{"compound": "hexagonal Ba2Ag2BiSb", "space_group": "P-6m2, no. 187", "system": "1:1 superlattice", "method": "r2SCAN meta-GGA", "elastic Debye temperature θD [K]": 201.6}
{"compound": "tetragonal AgHfZrPd", "space_group": "P4mm, no. 99", "method": "r2SCAN meta-GGA", "density [g/cm^3]": 10.59, "average distance from each atom to its closest neighbor [Å]": 2.835, "a-axis lattice constant [Å]": 3.391, "c [Å]": 6.603, "Ag–neighbour distance averaged over the 13 closest atoms [Å]": 3.055}
{"compound": "trigonal Co4PdPtNi6", "space_group": "P3m1, no. 156", "system": "1:1 superlattice", "method": "OFR2", "density of states within about 0.4 eV of the Fermi energy [states/eV per atom]": 1.180, "spin polarisation of the electronic states near the Fermi level [%]": -69.42, "maximum local spin moment [μ_B]": 1.837}
{"compound": "hexagonal La2O3", "method": "DFT-LDA", "remark": "doubtful: it includes the strain energy of another functional's geometry", "formation energy from the elements [eV per atom]": -3.7, "expt.": "formation enthalpy -1797 kJ/mol"}
{"compound": "LaYTa2O8", "space_group": "P2", "system": "1 + 1 superlattice", "method": "r²SCAN-L", "hole effective mass (harmonic mean over directions) [m_e]": 2.301}
{"compound": "tetragonal Zr8FeNiCo2", "space_group": "P422, no. 89", "system": "1:1 superlattice", "method": "DFT (PBEsol)", "cell volume per atom [Å3/atom]": 18}
{"compound": "Ba3SrCa4Sn2Si2", "space_group": "Pm", "system": "1 + 1 superlattice", "method": "DFT (PBEsol)", "formation energy from the elements [eV per atom]": -0.6}
{"compound": "hexagonal CrMoP2", "space_group": "P-6m2, no. 187", "system": "4:4 superlattice", "method": "r²SCAN+rVV10", "remark": "doubtful: it includes the strain energy of another functional's geometry", "formation energy from the elements [eV per atom]": -0.5}
{"compound": "trigonal BaSrMg2P2H2", "space_group": "P3m1, no. 156", "system": "1:1 superlattice", "method": "TASK", "effective mass of electrons [m_e]": 0.48}
{"compound": "FeCo2Ni2", "space_group": "P4/m", "system": "1 + 1 superlattice", "method": "AM05+SOC", "density of states within about 0.4 eV of the Fermi energy [states/eV per atom]": 1.079, "maximum local spin moment [μ_B]": 2.640, "largest orbital moment magnitude on any atom [μ_B]": 0.075}
{"compound": "orthorhombic WPtRhCo", "space_group": "Ama2, no. 40", "system": "1:1 superlattice", "method": "r2SCAN meta-GGA", "cell volume per atom [Å3/atom]": 14}
{"compound": "triclinic FePtCo2Mn4Pd4", "space_group": "P1, no. 1", "system": "2:2 superlattice", "method": "HSE06 hybrid DFT", "remark": "not the ground state", "total magnetic moment per atom [Bohr magnetons per atom]": 2.1}
{"compound": "trigonal MnS2", "space_group": "P-3m1, no. 164", "method": "rev-vdW-DF2", "cell volume per atom [Å3/atom]": 17, "expt.": "MnS2 (Pa-3): volume 18.76 Å³/atom (diffraction)"}
{"compound": "CsCl-type MgLi", "method": "DFT (PBEsol)", "formation energy from the elements [eV per atom]": -0.1}
{"compound": "hexagonal NbN", "space_group": "P-62m, no. 189", "method": "HSE06 hybrid DFT", "density of states within about 0.4 eV of the Fermi energy [states/eV per atom]": 0.113}
{"compound": "ZrSeHI", "system": "2D slab, bilayer, one layer rotated by 180°, Se directly above I", "method": "HLE17", "remark": "doubtful", "electron affinity χ [eV]": 4.0}